Simulation summary

Task: estimate the r²SCAN+rVV10 result for triclinic CrRh2Se4 [P-1, no. 2].
Answer: electronic density of states near the Fermi level (within about 0.4 eV) 0.345 states/eV per atom and largest atomic spin magnetic moment 3.336 μ_B

Q: What does DFT-LDA give for monoclinic Pd12Se15Cl [Pm, no. 6]?
A: The electronic density of states near the Fermi level (within about 0.4 eV) is 0.547 states/eV per atom.

Q: What does HSE06 hybrid DFT give for a neutral oxygen interstitial in trigonal TiSn2PtSe8 [P3m1, no. 156] (36-atom cell, μ_i = μ_i(pure element)) (remark: doubtful: it includes the strain energy of another functional's geometry)?
A: The formation energy is -0.09 eV.

Q: What does PET-OMAD-S (machine-learned potential) give for the monoclinic Cu2ZnSnSeTe3(010) surface [Cm, no. 8] (film 12.7 angstroms in thickness)?
A: The surface energy is 0.46 J m⁻².

Task: estimate the MACE-MPA-0 (machine-learned potential) result for the tetragonal Ba2Sr4Bi3O2(101) surface [I4/mmm, no. 139] (film 14.9 angstroms in thickness).
Answer: surface energy 0.52 J m⁻²

Task: estimate the HSE06 hybrid DFT result for monoclinic RbSc5Te7Se [Cm, no. 8].
Answer: theoretical bandgap 1.18 eV

Q: What does r2SCAN meta-GGA give for a silver-for-cadmium substitution in orthorhombic CdHg3STe3 [Amm2, no. 38] (site fraction 1/4)?
A: The length of lattice vector a is 4.490 Å, the b-axis length is 9.039 Å, the lattice constant c is 12.82 Å, the average of the 4 shortest interatomic distances from the doping site is 2.723 Å and the change in average atomic volume is -1.055 %.

Q: What does rVV10 give for a 2D slab of monoclinic Bi5SbS4Te5 [Cm, no. 8] (layer count 1)?
A: The ΔH_f is -0.20 eV per atom.

Task: estimate the HSEsol result for the (001) surface of InAlSe2 [C2/c] (22.1 Å film).
Answer: IP 5.19 eV

Q: What does r²SCAN+D3(BJ) give for a neutral In vacancy in YInSe3 [R-3] (30-atom cell)?
A: The net magnetic moment of the simulation cell (spin only) is 2.998 μ_B and the largest atomic spin magnetic moment is 0.342 μ_B.

Q: What does PET-MAD-S 1.6 (machine-learned potential) give for monoclinic PdSnTe4 [P2_1/c, no. 14]?
A: The ΔH_f is -0.18 eV per atom.

Task: estimate the r2SCAN meta-GGA result for the monoclinic Ga2NP(010) surface [Cm, no. 8] (film 7.0 angstroms in thickness).
Answer: theoretical minimum direct energy gap 1.100 eV

Q: What does r2SCAN meta-GGA give for tetragonal VGeSb [P4/nmm, no. 129] (remark: doubtful: it includes the strain energy of another functional's geometry)?
A: The ΔH_f is -0.18 eV per atom.

Task: estimate the HSE06 hybrid DFT result for the orthorhombic FeCo3Pd3(100) surface [Imm2, no. 44] (film 4.0 angstroms in thickness).
Answer: theoretical bandgap 0.00 eV

Q: What does HSE06 hybrid DFT give for Sb substituting for Zn in Ba2ZnO3 [C2/c] (1 in 4) (remark: doubtful: a missing or small moment may come from starting with too little spin, or none)?
A: The theoretical E_LUMO − E_HOMO is 0.000 eV.

Q: What does r2SCAN meta-GGA give for a neutral rhodium monovacancy (next to 1 Al and 11 Rh) in tetragonal Rh8Al [I4/mmm, no. 139] (27-site supercell)?
A: The mean outward displacement of first-shell atoms from the defect site is -0.020 Å and the displacement d_max of the most displaced host atom is 0.091 Å.

Q: What does r2SCAN meta-GGA give for a neutral lanthanum monovacancy (site 2 of 2) in tetragonal La2GeMoO8 [I-4, no. 82] (24-site supercell)?
A: The mean outward displacement of first-shell atoms from the defect site is 0.166 Å and the displacement d_max of the most displaced host atom is 0.454 Å.

Task: estimate the PBEsol+DMFT result for monoclinic Fe4MnSi7 [C2/m, no. 12] (dopants on mutually distant sites).
Answer: highest long-lived on-site d-electron moment in the paramagnetic (PM) phase 3.071 μ_B and largest instantaneous d-shell moment m_inst 3.329 μ_B

Q: What does HISS give for a neutral manganese-on-calcium antisite defect in a sheet of Ca2MnI6 (36-site supercell)?
A: The IP is 7.41 eV.

Q: What does r2SCAN meta-GGA give for ZrV2WC2 [Pmma]?
A: The electronic density of states near the Fermi level (within about 0.4 eV) is 0.468 states/eV per atom.

Q: What does r2SCAN meta-GGA give for a tungsten-for-zirconium substitution in triclinic Hf2ZrC3 [P-1, no. 2] (site fraction 1/4)?
A: The length of lattice vector a is 3.273 Å, the b-axis length is 5.667 Å, the lattice constant c is 8.657 Å, the average of the 6 shortest interatomic distances from the doping site is 2.248 Å and the change in average atomic volume is -2.342 %.

In experiments on MgMnGe (P4/nmm), the ordered moment is 3.3 μB (powder, for Mn, 2 K, neutron diffraction).
Q: What does DFT (PBEsol) give for tetragonal MgMnGe [P4/nmm, no. 129]?
A: The electronic density of states near the Fermi level (within about 0.2 eV) is 0.551 states/eV per atom, the spin polarization around the Fermi energy is -16.41 % and the largest atomic spin magnetic moment is 1.961 μ_B.

Q: What does MACE-MPA-0+D3(BJ) (machine-learned potential) give for a sheet of ZrTi2Sn2S10 [C2/m] (2 layers)?
A: The cleaving energy is 0.47 J m⁻².

Task: estimate the r2SCAN meta-GGA result for a neutral lanthanum monovacancy (next to 6 Se) in trigonal La3Se2S [P-3m1, no. 164] (24-site supercell).
Answer: electronic density of states near the Fermi level (within about 0.4 eV) 0.484 states/eV per atom

Q: What does DFT (PBEsol) give for hexagonal TaCrP [P-62m, no. 189]?
A: The magnetization M is 0.06 μ_B/atom.

Q: What does DFT (PBEsol) give for a silver-for-magnesium substitution in half-Heusler MgCuSb (12.5% Ag-doped)?
A: The electronic density of states near the Fermi level (within about 0.4 eV) is 0.169 states/eV per atom.

Task: estimate the DFT (PBEsol) result for the tetragonal ZrNb2N(101) surface [P4/nmm, no. 129] (film 9.4 angstroms in thickness).
Answer: work function 3.82 eV

Q: What does DFT-LDA give for a 2D slab of orthorhombic ZrSnSSe3 [Pmn2_1, no. 31] (layer count 1)?
A: The electronic density of states near the Fermi level (within about 0.2 eV) is 0.184 states/eV per atom.

Task: estimate the DFT (PBEsol) result for tetragonal Pd4Te [P-42_1c, no. 114].
Answer: mean atomic volume 16.7 Å³ per atom

Q: What does r2SCAN meta-GGA give for the orthorhombic Zn2TaN3(100) surface [Cmc2_1, no. 36] (film 4.9 angstroms in thickness)?
A: The surface energy is 1.18 J m⁻².

Task: estimate the PBEsol0 result for a neutral oxygen monovacancy (site 3 of 5) in trigonal PbBAsO5 [P3_1, no. 144] (24-site supercell).
Answer: theoretical largest spacing between adjacent energy levels near the Fermi level 5.397 eV and theoretical E_LUMO − E_HOMO 5.397 eV

Task: estimate the DFT (PBEsol) result for a neutral Cs interstitial in Cs2PdCuCl6 [I4/mmm] (30-atom cell, from the pure elements).
Answer: formation energy 1.04 eV